Computed values

r2SCAN+rVV10 gives ordered In₀.₅Ga₀.₅S in P2₁/m a volume per atom of 23.9 Å³ per atom.

r2SCAN+rVV10 gives AuBa₂Li₇ in R3̄m a volume per atom of 28.1 Å³ per atom.

r2SCAN+rVV10 gives SrSbH in P2₁/m a volume per atom of 25.6 Å³ per atom.

DFT (PBEsol) predicts that B4 MgS has a volume per atom of 22.6 Å³ per atom. Experiment gives MgS (Fm-3m) a volume of 17.61 Å³/atom (diffraction).

DFT (r2SCAN) gives BiKF₄ in Pmmn a volume per atom of 16.9 Å³ per atom.

hybrid DFT (HSE06) predicts that LiCu3O2 in Ibam has a volume per atom of 11.2 Å³ per atom.

DFT (r2SCAN) predicts that In₂Tl₂Ba in I4/mmm has a volume per atom of 31.8 Å³ per atom.

r2SCAN+D4 gives Zr₂N₂IBr in Pmm2 a volume per atom of 23.2 Å³ per atom.

hybrid DFT (HSE06) predicts that TaTiLuO₆ in P3 has a volume per atom of 12.1 Å³ per atom.

r2SCAN+rVV10 gives Ga₂InSe₃ in Cmcm a volume per atom of 26.2 Å³ per atom.

r2SCAN+rVV10 predicts that BaCaCl8 in P2/m has a volume per atom of 28.5 Å³ per atom.

DFT (r2SCAN) predicts that NaOCN in R3m has a volume per atom of 13.9 Å³ per atom. Experimentally, it has a volume of 13.93 Å³/atom (diffraction).

DFT (r2SCAN) gives Ta₂InSe₄ in Imm2 a volume per atom of 24.9 Å³ per atom.

DFT (r2SCAN) gives AgCs₅Cl₄ in R3̄m a volume per atom of 45.0 Å³ per atom.

DFT (r2SCAN) gives Co₂HfGe₂ in I4/mmm a volume per atom of 14.2 Å³ per atom.

r2SCAN+rVV10 gives Ac₂CCl₂ in R3̄m a volume per atom of 28.8 Å³ per atom.

DFT (r2SCAN) gives Cd₄CsAs₃ in P4/mmm a volume per atom of 28.2 Å³ per atom. In the lab, it shows a volume of 27.29 Å³/atom (200 K, diffraction).

r2SCAN+rVV10 predicts that ZrHfSeS₅ in Pm has a volume per atom of 21.2 Å³ per atom.

DFT (r2SCAN) gives RuLi₂F in R3̄m a volume per atom of 10.7 Å³ per atom.

r2SCAN+rVV10 gives Sn₄PbCs in P6/mmm a volume per atom of 33.8 Å³ per atom.

DFT (r2SCAN) predicts that Na2AuAs in Cmcm has a volume per atom of 22.6 Å³ per atom.

DFT (r2SCAN) gives HoZn2 in Imma a volume per atom of 19.3 Å³ per atom. When it is measured, the volume is 19.97 Å³/atom (diffraction).

DFT (r2SCAN) predicts that BePtIr₂ in P4mm has a volume per atom of 12.8 Å³ per atom.

DFT (r2SCAN) gives PdMg₂B₂ in P6̄m2 a volume per atom of 12.3 Å³ per atom.